Calculated properties

orthorhombic Sn8CuAu in C222, [100], [001] shear strain component = +3% by PBEsol -> total energy per atom referenced to zero strain 2.728 meV per atom, shear stress σs 1.217 GPa
cassiterite (SnO2), [100], [001] shear strain component = +1.2% by PBEsol -> ⟨dNN⟩ 2.067 Å, minimum first-shell distance around O 2.067 Å, longest O–X distance (X = first-shell neighbor) 2.078 Å
orthorhombic TiHf2SiO8 in Cmm2 by HSE06 -> theoretical smallest valence-to-conduction band gap at the same k-point 3.666 eV
wurtzite GaAs in P6_3mc by PBEsol (remark: without LO-TO splitting) -> maximum zone-center phonon frequency (no LO-TO splitting) 264 cm^-1 [experimental value: GaAs (P63mc): highest zone-centre phonon 267 cm⁻¹ (nanostructure, Raman scattering at room temperature)]
L12 Tl3Y by PBE -> mean atomic volume 27.3 Å³ per atom [experimental value: volume 25.71 Å³/atom (diffraction)]
monoclinic TiHfO4 in P2_1/c, uniaxially strained by +2% along [100] by r²SCAN -> mean atomic volume 11.5 Å³ per atom
tetragonal AlGaN2 in P4/mmm, (001) in-plane biaxial strain of +1.6% by PBEsol -> total (electronic + ionic) dielectric constant 38.1
A15 Cr3Si, 16 GPa by optB88-vdW -> D(E) averaged from about 0.2 eV below to about 0.2 eV above EF 0.662 states/eV per atom
trigonal Mg3SeTe2 in P3m1 by GW (G0W0 from PBE) -> theoretical Eg 3.01 eV
hexagonal MgO in P6_3mc by PBE -> mean atomic volume 12.2 Å³ per atom [experimental value: MgO (Fm-3m): volume 9.35 Å³/atom (300 K, diffraction)]
Sb2PCl2I, sheet by r²SCAN -> IP 5.16 eV
cubic IrSi2 in Fm-3m, uniaxially strained by +1.2% along [001] by optB88-vdW -> mean atomic volume 16.0 Å³ per atom
hexagonal Pt5Er in P6/mmm, uniaxially strained by -2.4% along [11-20] by PBEsol -> mean atomic volume 17.5 Å³ per atom
rhombohedral GaZnScO4 in R3m by LDA -> theoretical smallest valence-to-conduction band gap at the same k-point 2.498 eV
orthorhombic Fe2Mn2LuGe2 in P2_12_12 by PBE -> enthalpy of formation -0.30 eV atom⁻¹
2H-CuAlO2 in P63/mmc, -2.4% biaxial strain in the (0001) plane by PET-OMat-S (machine-learned potential) (remark: without LO-TO splitting) -> maximum zone-center phonon frequency (no LO-TO splitting) 838 cm^-1 [experimental value: unstrained CuAlO2 (delafossite 3R, R-3m): highest zone-centre phonon 773 cm⁻¹ (powder, 300 K, Raman spectroscopy)]